Simulation summary

compound & space group & system & theory & remark & result & measured \\
\hline
Cr2Te3 & R-3 & +2.4% uniaxial strain along [0001] & LDA & - & lattice constant a 6.593 Å; lattice constant c 17.52 Å; density 7.356 g/cm³; mean distance to the nearest neighbour 2.650 Å; shortest distance from Te to its first shell of neighbours 2.645 Å; longest distance from Te to its first shell of neighbours 2.669 Å & unstrained Cr2Te3 (P-31c): density 7 g/cm³ \\
MgY4ScOs2 & R-3m & - & PBE & - & lattice constant a 5.012 Å; lattice constant c 24.74 Å; density 7.454 g/cm³; mean distance to the nearest neighbour 3.049 Å; shortest distance from Os to its first shell of neighbours 3.033 Å; longest distance from Os to its first shell of neighbours 3.599 Å & - \\
TiWO$_5$ & #107 & - & PBE & - & lattice constant a 5.173 Å; lattice constant c 9.293 Å; density 4.163 g/cm³; mean distance to the nearest neighbour 1.861 Å & - \\
ZrCuPb$_2$ & #129 & +3.6% equibiaxial strain in (001) & PBEsol & - & lattice constant a 4.466 Å; lattice constant c 8.765 Å; density 10.81 g/cm³; mean distance to the nearest neighbour 2.896 Å; shortest distance from Zr to its first shell of neighbours 2.958 Å; longest distance from Zr to its first shell of neighbours 3.310 Å & - \\
WMoSeTe$_3$ & #156 & +1% equibiaxial strain in (0001) & rev-vdW-DF2 & - & lattice constant a 3.512 Å; lattice constant c 13.74 Å; density 8.389 g/cm³; mean distance to the nearest neighbour 2.682 Å; shortest distance from Se to its first shell of neighbours 2.578 Å; longest distance from Se to its first shell of neighbours 2.578 Å & - \\
NbWMo$_2$ & #35 & - & PBE & - & lattice constant a 3.192 Å; lattice constant b 4.529 Å; lattice constant c 9.063 Å; density 11.88 g/cm³; mean distance to the nearest neighbour 2.734 Å; shortest distance from Nb to its first shell of neighbours 2.770 Å & - \\
RuAl$_2$ & #139 & at a pressure of 12 GPa & PBE & - & lattice constant a 3.086 Å; lattice constant c 8.289 Å; density 6.521 g/cm³; mean distance to the nearest neighbour 2.556 Å; shortest distance from Al to its first shell of neighbours 2.556 Å; longest distance from Al to its first shell of neighbours 3.086 Å & RuAl2 (Fddd) at ambient pressure: density 6.206 g/cm³ (X-ray) \\
Sb$_2$SSeI$_2$ & #11 & - & PBE+D3(BJ) & - & lattice constant a 8.528 Å; lattice constant b 4.083 Å; lattice constant c 10.26 Å; density 5.655 g/cm³; mean distance to the nearest neighbour 2.765 Å; β of the conventional cell 91.03 ° & - \\
Cu & I4/mmm & - & PBEsol & - & lattice constant a 2.913 Å; lattice constant c 2.687 Å; density 9.253 g/cm³; mean distance to the nearest neighbour 2.459 Å; shortest distance from Cu to another atom 2.459 Å & Cu (fcc, Fm-3m): density 8.9 g/cm³ \\
Fe$_2$PtNi$_5$ & #47 & -2% equibiaxial strain in (001) & PBE & - & lattice constant a 3.549 Å; lattice constant b 3.550 Å; lattice constant c 7.362 Å; density 10.74 g/cm³; mean distance to the nearest neighbour 2.505 Å; shortest distance from Ni to its first shell of neighbours 2.500 Å & - \\
Sc$_4$In$_2$GaAlN$_8$ & #8 & - & PBEsol & - & lattice constant a 20.42 Å; lattice constant b 3.154 Å; lattice constant c 5.475 Å; density 5.845 g/cm³; mean distance to the nearest neighbour 2.177 Å; β of the conventional cell 94.91 ° & - \\
TiTaGe$_2$Si$_2$ & #22 & - & r2SCAN & - & lattice constant a 4.904 Å; lattice constant b 8.510 Å; lattice constant c 8.671 Å; density 7.898 g/cm³; mean distance to the nearest neighbour 2.572 Å; shortest distance from Ge to its first shell of neighbours 2.552 Å & - \\
GeTiCSn & Pmm2 & -1% biaxial strain in the (001) plane & PBE & - & lattice constant a 3.424 Å; lattice constant b 3.453 Å; lattice constant c 6.589 Å; density 5.355 g/cm³; mean distance to the nearest neighbour 2.220 Å; shortest distance from C to its first shell of neighbours 2.018 Å & - \\
GaAlN$_2$ & #156 & - & r2SCAN & - & lattice constant a 3.147 Å; lattice constant c 20.36 Å; density 4.745 g/cm³; mean distance to the nearest neighbour 1.910 Å & - \\
W$_3$Mo$_2$ & #69 & -1.2% equibiaxial strain in (100) & PBEsol & - & lattice constant a 3.174 Å; lattice constant b 4.396 Å; lattice constant c 22.00 Å; density 16.09 g/cm³; mean distance to the nearest neighbour 2.710 Å; shortest distance from Mo to its first shell of neighbours 2.709 Å & - \\
FeB-type titanium monosilicide & - & - & PBEsol & - & lattice constant a 6.455 Å; lattice constant b 3.622 Å; lattice constant c 4.963 Å; density 4.348 g/cm³; mean distance to the nearest neighbour 2.468 Å & a = 6.55, b = 3.64, c = 4.99 Å (published cell of synthetic TiSi, on the paper's own axes), density 4.32 g/cm³ (orthorhombic, theoretical density) \\
PbSiCSn & Cm & at 1.5 GPa & PBEsol & doubtful: the cells may differ in a second way, such as a distortion that only some of them made, so their differences needn't come from the stated change & lattice constant a 26.61 Å; lattice constant c 5.703 Å; density 7.635 g/cm³; change in volume -3.836 % & - \\
In$_2$CrNiO$_6$ & #14 & - & PBE+U & - & lattice constant a 5.221 Å; lattice constant b 5.414 Å; lattice constant c 9.260 Å; β of the conventional cell 123.4 ° & - \\
MgZnO$_2$ & #187 & +1.6% [0001] uniaxial strain & PBEsol & - & lattice constant a 3.459 Å; lattice constant c 4.350 Å; density 4.483 g/cm³; mean distance to the nearest neighbour 1.997 Å; shortest distance from O to its first shell of neighbours 1.997 Å; longest distance from O to its first shell of neighbours 2.175 Å & - \\
HfZr$_3$CN$_3$ & #38 & -2.4% [001] uniaxial strain & PBEsol & - & lattice constant a 3.241 Å; lattice constant b 6.495 Å; lattice constant c 8.917 Å; density 8.956 g/cm³; mean distance to the nearest neighbour 2.222 Å; shortest distance from N to its first shell of neighbours 2.208 Å & - \\
A-type lutetium(III) oxide & - & -0.75% equibiaxial strain in (0001) & PBEsol & - & lattice constant a 3.537 Å; lattice constant c 5.766 Å; density 10.58 g/cm³; mean distance to the nearest neighbour 2.205 Å; shortest distance from Lu to its first shell of neighbours 2.133 Å; longest distance from Lu to its first shell of neighbours 2.494 Å & unstrained Lu2O3 (Ia-3): density 9.4 g/cm³ (powder) \\
beta-germanium(IV) bromide & - & +1.5% equibiaxial strain in (001) & r²SCAN+D3(BJ) & - & lattice constant a 10.28 Å; lattice constant b 6.845 Å; lattice constant c 10.18 Å; density 3.724 g/cm³; mean distance to the nearest neighbour 2.282 Å; shortest distance from Ge to its first shell of neighbours 2.280 Å & GeBr4 (P21/c): a = 10.183, b = 6.779, c = 10.292 Å (single crystal, 93 K, single-crystal X-ray diffraction, on the paper's own axes) \\
SnO2 & I4/m & - & PBEsol & - & lattice constant a 10.69 Å; lattice constant c 3.202 Å; density 5.474 g/cm³; mean distance to the nearest neighbour 2.064 Å & SnO2 (rutile, P42/mnm): density 6.85 g/cm³ \\
K2CdHgI6 & P4/mmm & at 4.5 GPa & PBEsol & - & lattice constant a 5.609 Å; lattice constant c 11.26 Å; density 5.402 g/cm³; mean distance to the nearest neighbour 3.023 Å; mean distance from the I site to its 2 nearest neighbours 2.808 Å & - \\